First-principles data

| formula | space group | system | method | remark | result | observed |
|---|---|---|---|---|---|---|
| InGa3SbAs3 | Pm | - | HSE06 | - | theoretical minimum direct energy gap 0.566 eV | - |
| Mg2ZnCd3Se4Te2 | Cm | - | HISS | - | theoretical band gap 1.92 eV | - |
| Al4PAs2Sb | P-4m2 | - | r²SCAN | - | effective mass of electrons 0.31 m_0 | - |
| alpha-GeTe | R3m | +1.8% shear strain between [11-20] and [1-100] | PET-OMAD-S (machine-learned potential) | - | lattice thermal conductivity at 300 K, averaged over x, y and z 5.623 W/(m K); lattice contribution to the thermal conductivity normal to the c axis at 300 K 5.794 W/(m K); phonon thermal conductivity along the c-axis at 300 K 5.282 W/(m K); lattice thermal conductivity (κxx + κyy + κzz)/3 at 300 K with one isotope per element 5.763 W/(m K) | unstrained GeTe (R3m): thermal conductivity = 8 W/(m K) (300 K), thermal conductivity = 3 W/(m K) (300 K, lattice part) |
| Y2Ag3AuIn2 | P-4m2 | - | GGA-PBEsol | - | theoretical band gap 0.00 eV | - |
| CaInGe | P3m1 | - | GGA-PBEsol | - | elastic stiffness c13 27.74 GPa; elastic stiffness c33 45.93 GPa; elastic stiffness c44 28.85 GPa; polarization-averaged intraband plasma energy 4.025 eV; ωp (basal plane) 3.676 eV; Drude ħω_p (c-axis component) 4.644 eV | - |
| Cu2CdGeSe3Te | Cm | - | GW (G0W0 from r²SCAN) | - | theoretical minimum direct energy gap 0.306 eV | - |
| Al6PSb5 | Pmm2 | - | GGA-PBEsol | - | theoretical minimum direct energy gap 0.621 eV | - |
| YAlO3 | R-3c | - | PET-OMat-S (machine-learned potential) | - | volume 10.4 Å³/atom | YAlO3 (P63/mmc): volume = 12.34 Å³/atom (diffraction) |
| YLuInF7 | Amm2 | - | BEEF-vdW | - | theoretical minimum direct energy gap 4.708 eV | - |
| BaSr2Sc4O9 | R-3m | - | r²SCAN | - | volume 14.0 Å³/atom | - |
| 8H-ZnS | P63mc | - | GW (G0W0 from r²SCAN) | - | theoretical minimum direct energy gap 3.646 eV | band gap = 3.83 eV (8H) |
| BaSnTe2 | R-3m | - | PET-MAD-S 1.6 (machine-learned potential) | without LO-TO splitting | maximum zone-center phonon frequency (no LO-TO splitting) 118 1/cm | - |
| Hg2SnGeAs4 | I-4 | - | GGA-PBEsol | - | lowest ω_opt(Γ) (< 0 if imaginary) 21.87 1/cm | - |
| O1-NiO2 | P-3m1 | +0.8% uniaxial strain along [1-100] | HSE06+D3 | - | length of lattice vector a 2.776 Å; mass per unit volume 4.950 g/cm^3; mean nearest-neighbour distance 1.847 Å; shortest Ni–neighbor distance in the first coordination shell 1.847 Å; longest Ni bond length in the first coordination shell 1.852 Å; ⟨ε⊥⟩ -0.174 % | - |
| SrZrO3 | R3c | - | HSE06 | - | theoretical band gap 5.37 eV | - |
| In6BiSbTe4 | C2/m | - | SevenNet-l3i5 (machine-learned potential) | - | lowest ω_opt(Γ) (< 0 if imaginary) -28.67 1/cm | - |
| Mg2CdZn2O5 | R-3m | - | GGA-PBEsol | - | elastic stiffness c13 104.9 GPa; elastic stiffness c33 297.2 GPa; elastic stiffness c44 64.64 GPa; ν (Hill average) 0.303; speed of sound (longitudinal, polycrystalline) 6.638 km s⁻¹; polycrystalline transverse sound velocity 3.526 km s⁻¹ | - |
| cinnabar-type CdTe | P3121 | - | r²SCAN | - | volume 31.4 Å³/atom | CdTe (F-43m): volume = 34.01 Å³/atom (diffraction) |
| MgZn5S3Se3 | P3m1 | +1.2% biaxial strain in the (0001) plane | r²SCAN+D3(BJ)-ATM | - | relative permittivity εr (electronic contribution, averaged over directions) 5.514; n_avg (long-wavelength limit, mean over directions) 2.348; ne − no -0.029 | - |
| TiVSi | P4/nmm | -1% uniaxial strain along [100] | GGA-PBEsol | - | volume 14.1 Å³/atom | - |
| MgHfCu4 | F-43m | - | PET-MAD-S 1.6 (machine-learned potential) | - | Hill shear modulus 61.91 GPa; Young's modulus E in the Hill approximation 159.6 GPa; elastic stiffness c11 183.7 GPa; elastic stiffness c12 97.25 GPa; elastic stiffness c44 78.77 GPa; ν (Hill average) 0.289 | - |
| BeZn4S3Te2 | R3m | +2% biaxial strain in the (10-10) plane | r²SCAN+D3(BJ)-ATM | - | volume 22.3 Å³/atom | - |
| Cs2SI2Cl2Br2 | Fmmm | - | PET-MAD-S 1.6 (machine-learned potential) | - | volume 35.5 Å³/atom | - |
| TiAgCu4 | F-43m | +3% shear strain between [001] and [110] | r²SCAN | - | mean density of states in a window of roughly ±0.2 eV centred on EF 0.653 states/eV per atom; strain-induced change in total energy 3.010 meV per atom; shear component of the stress tensor 2.368 GPa | - |
| PtRh | Pmmn | - | r²SCAN | without LO-TO splitting | maximum zone-center phonon frequency (no LO-TO splitting) 214 1/cm | - |
| 2H-Ag | - | +2% biaxial strain in the (11-20) plane, other dimensions held | HSE06 | without LO-TO splitting | maximum zone-center phonon frequency (no LO-TO splitting) 141 1/cm | - |
| MoSTe | R3m | - | GW (G0W0 from r²SCAN) | - | theoretical band gap 0.81 eV | - |
| CsCP | R3m | - | LAK | - | volume 40.4 Å³/atom | - |
| Sc3VO4Br4 | Fmm2 | at 1.5 GPa | r²SCAN+D3(BJ) | - | highest spin magnetic moment among all atomic sites 1.634 μ_B | - |
| Sn4CGe3 | P-4m2 | - | GFN1-xTB (tight binding) | - | lowest ω_opt(Γ) (< 0 if imaginary) 18.24 1/cm | - |
| LiICl2 | R-3m | - | PET-OMat-S (machine-learned potential) | - | volume 40.8 Å³/atom | - |